{"compound": "Ag5In", "space_group": "R32", "system": "Mg substituting for In, 1 in 4", "method": "DFT-r2SCAN", "unit-cell edge length a [Å]": 5.063, "lattice parameter c [Å]": 14.44, "mean dopant–neighbour distance over the 12 closest atoms [Å]": 2.909, "volume change per atom [%]": -0.755}
{"compound": "B20 NiSi", "system": "titanium atom occupying a silicon lattice site, 1 in 16", "method": "DFT-r2SCAN", "unit-cell edge length a [Å]": 4.485, "mean dopant–neighbour distance over the 7 closest atoms [Å]": 2.578, "volume change per atom [%]": 1.298}
{"compound": "Ge1 Sb4 Sn1 Te8", "space_group": "C2/m", "method": "r2SCAN+rVV10", "unit-cell edge length a [Å]": 27.91, "unit cell dimension b [Å]": 4.301, "lattice parameter c [Å]": 7.471, "density [g/cm3]": 6.320, "avg. NN distance rNN [Å]": 3.008, "β (conventional cell) [degrees]": 95.29}
{"compound": "Mg3Y2Au4", "system": "(10-10) film, about 8 Å thick (on the ordered crystal's own axes)", "method": "DFT-PBEsol", "unit-cell edge length a [Å]": 4.726, "unit cell dimension b [Å]": 9.495, "avg. NN distance rNN [Å]": 2.755, "vertical height h between the lowest and highest atoms [Å]": 6.586}
{"compound": "Al1 N2 Sc1", "space_group": "P2/m", "system": "silicon atom occupying an aluminum lattice site (site 2 of 2), 1 in 6", "method": "DFT-r2SCAN", "unit-cell edge length a [Å]": 5.262, "unit cell dimension b [Å]": 3.007, "lattice parameter c [Å]": 7.387, "mean dopant–neighbour distance over the 6 closest atoms [Å]": 1.990, "volume change per atom [%]": -1.460}
{"compound": "Cl1 Er1 O3 Se1", "space_group": "Pnma", "measured": "a = 7.218 Å (single crystal, single-crystal diffraction, on the paper's own axes)", "method": "DFT-PBEsol", "unit-cell edge length a [Å]": 7.135, "unit cell dimension b [Å]": 6.903, "lattice parameter c [Å]": 8.734, "density [g/cm3]": 5.091, "avg. NN distance rNN [Å]": 1.951, "shortest interatomic distance [Å]": 1.686}
{"compound": "Au1 Ca1 Pt1 Sr1", "system": "(110) slab, about 8 Å thick", "method": "DFT-PBEsol", "unit-cell edge length a [Å]": 5.091, "unit cell dimension b [Å]": 7.199, "avg. NN distance rNN [Å]": 3.017, "vertical height h between the lowest and highest atoms [Å]": 5.510}
{"compound": "Cu4 La1 P3", "space_group": "P4/mmm", "system": "carbon atom occupying a phosphorus lattice site (4-fold site), 1 in 12", "method": "DFT-r2SCAN", "unit-cell edge length a [Å]": 3.862, "lattice parameter c [Å]": 8.305, "mean dopant–neighbour distance over the 4 closest atoms [Å]": 2.009, "volume change per atom [%]": -1.960}
{"compound": "SrAg6Sn2", "space_group": "P4/mmm", "method": "DFT-r2SCAN", "unit-cell edge length a [Å]": 4.662, "lattice parameter c [Å]": 9.142}
{"compound": "Ag3 Au8 Sr1", "space_group": "Cm", "system": "lithium atom occupying a silver lattice site (next to 3 Ag, 12 Au and 1 Sr), 1 in 9", "method": "DFT-r2SCAN", "unit-cell edge length a [Å]": 9.563, "unit cell dimension b [Å]": 5.515, "lattice parameter c [Å]": 9.637, "mean dopant–neighbour distance over the 16 closest atoms [Å]": 3.273, "volume change per atom [%]": 0.188}
{"compound": "C2 Nb4 Sn1 Zn1", "space_group": "P-6m2", "method": "DFT-r2SCAN", "unit-cell edge length a [Å]": 3.194, "lattice parameter c [Å]": 13.77}
{"compound": "NaAgCl6", "space_group": "P-1", "system": "S substituting for Cl (3-fold site), 1 in 24", "method": "r2SCAN+D3(BJ)", "unit-cell edge length a [Å]": 4.072, "unit cell dimension b [Å]": 6.745, "lattice parameter c [Å]": 8.365, "mean shortest interatomic distance from the doping site [Å]": 2.282, "volume change per atom [%]": 0.603}
{"compound": "rhombohedral β-CuCNS", "system": "cobalt atom occupying a copper lattice site, 12.5% Co", "method": "DFT-r2SCAN", "unit-cell edge length a [Å]": 3.787, "lattice parameter c [Å]": 16.30, "mean shortest interatomic distance from the doping site [Å]": 1.892, "volume change per atom [%]": -0.429}
{"compound": "H2 K1 O2 P1", "space_group": "C2/c", "system": "arsenic atom occupying a phosphorus lattice site, 1 in 4", "method": "DFT-HSE06", "unit-cell edge length a [Å]": 7.410, "unit cell dimension b [Å]": 7.493, "lattice parameter c [Å]": 7.257, "mean dopant–neighbour distance over the 4 closest atoms [Å]": 1.588, "volume change per atom [%]": 0.962}
{"compound": "Cd3 Hg2 S2 Se3", "space_group": "R3m", "method": "DFT-HSE06", "unit-cell edge length a [Å]": 4.281, "lattice parameter c [Å]": 52.45}
{"compound": "C2 Ge1 V4 Zn1", "space_group": "P-6m2", "system": "nitrogen atom occupying a carbon lattice site, 1 in 8", "method": "DFT-r2SCAN", "unit-cell edge length a [Å]": 2.948, "lattice parameter c [Å]": 12.52, "mean dopant–neighbour distance over the 6 closest atoms [Å]": 2.000, "volume change per atom [%]": -0.301}